Simulation summary

[r2SCAN meta-GGA] GaAl3PAs3 in Pmm2: average volume per atom = 22.2 Å^3/atom
[r2SCAN meta-GGA] tetragonal BaPbF₂Br₂ in P4mm: calculated density = 6.304 g/cc, nearest-neighbor distance averaged over all atoms = 2.840 Å, cell length a = 4.367 Å, unit-cell parameter c = 7.492 Å, average Pb-site bond length (4 nearest neighbors) = 2.594 Å
[DFT (PBEsol)] hexagonal MgNiP in P6₃/mmc: DOS within ~0.2 eV of E_F = 0.557 states/eV per atom, G_H = 41.33 GPa, Young's modulus (Voigt–Reuss–Hill average) = 109.7 GPa, elastic constant C11 = 252.6 GPa, elastic constant C12 = 118.8 GPa, elastic constant C13 = 55.63 GPa
[HISS] B2 NiMn, +4.5% uniaxial strain along [111], other dimensions held (remark: without LO-TO splitting): highest optical phonon frequency at Γ = 254 cm⁻¹
[r2SCAN meta-GGA] trigonal ordered ScGa₀.₅Al₁.₅P₃ in P31m: average high-frequency dielectric constant = 8.129, polarization-averaged long-wavelength refractive index = 2.851
[HSE06 hybrid DFT] tetragonal FeRuCuAl₃ in I4/mmm: formation energy per atom = -0.36 eV per atom
[r2SCAN meta-GGA] CaZrGeO5 in C2/c, +1.6% biaxial strain in the (001) plane, other dimensions held (remark: without LO-TO splitting): highest optical phonon frequency at Γ = 841 cm⁻¹
[HSE06 hybrid DFT] Z-phase TaCrN, -0.5% biaxial strain in the (100) plane: lowest Γ-point phonon frequency excluding acoustic modes (imaginary reported as negative) = 114.7 cm⁻¹
[r2SCAN meta-GGA] tetragonal BiAlO₃ in P4mm, at 10 GPa: average volume per atom = 10.4 Å^3/atom
[PBEsol+SOC] Y3OsZn2 in P4/mmm: DOS within ~0.2 eV of E_F = 0.827 states/eV per atom
[MACE-MPA-0 (machine-learned potential)] rhombohedral ordered Mg₀.₂₅Cd₀.₇₅S₀.₅Se₀.₅ in R3m: elastic constant C44 = 27.71 GPa, Poisson's ratio (Voigt–Reuss–Hill average) = 0.304, isotropic aggregate V_P = 4.276 km s⁻¹, transverse elastic wave velocity in the polycrystal = 2.268 km s⁻¹, Debye temperature derived from elastic moduli = 271.1 K
[r2SCAN meta-GGA] rhombohedral MgZr₂C in R3m: in-plane ρλ product = 14.54 10⁻¹⁶ Ω m², ρλ along the c-axis = 25.52 10⁻¹⁶ Ω m²
[r2SCAN meta-GGA] SrLa2AlN in P4/mmm: calculated density = 4.971 g/cc, nearest-neighbor distance averaged over all atoms = 2.775 Å, cell length a = 5.108 Å, unit-cell parameter c = 5.203 Å, average N-site bond length (6 nearest neighbors) = 2.570 Å
[r2SCAN-L] CaCu5-type SrPt₅: average volume per atom = 19.1 Å^3/atom; vs lab value: volume 18.35 Å³/atom (diffraction)
[HSE06+D3] rhombohedral LaHBrI in R3m, at 2 GPa: theoretical direct gap E_g,dir = 4.365 eV
[r2SCAN meta-GGA] tetragonal Rh₃PtAl₄ in P4/mmm: average volume per atom = 13.5 Å^3/atom
[optB88-vdW] zinc-blende manganese telluride, on the lattice of MgTe: largest local spin magnetic moment μ_spin = 4.347 μ_B; vs lab value: unstrained MnTe (NiAs type, P63/mmc): ordered moment 5 μB (for Mn)
[vdW-DF-cx] monoclinic Pb₂SnSTe₂ in Cm: theoretical band gap = 0.26 eV
[DFT (PBEsol)] monoclinic PbSi₂Ge₂ in Cm: average volume per atom = 24.5 Å^3/atom
[r2SCAN meta-GGA] rhombohedral cesium iodate in R3m: average volume per atom = 20.6 Å^3/atom; vs lab value: volume 20.37 Å³/atom (296 K, diffraction)
[HSE06 hybrid DFT] rhombohedral ordered In₀.₆Ga₀.₄P₀.₄Sb₀.₆ in R3m, +1% uniaxial strain along [0001]: theoretical band gap = 0.00 eV
[HSE06 hybrid DFT] hexagonal TiCu₂ in P6/mmm: DOS within ~0.2 eV of E_F = 0.444 states/eV per atom, average band velocity magnitude at E_F = 6.360 10⁵ m/s
[DFT (PBEsol)] tetragonal ordered Sn₀.₁₂₅Ge₀.₂₅Si₀.₆₂₅ in P4̄2m, +2% uniaxial strain along [001], other dimensions held: elastic strain energy = 3.459 meV per atom, uniaxial stress (tension positive) = 2.546 GPa
[DFT (PBEsol)] Sn2Pb3Se2Te3 in R3m, -0.8% uniaxial strain along [1-100]: elastic strain energy = 0.330 meV per atom, uniaxial stress (tension positive) = -0.430 GPa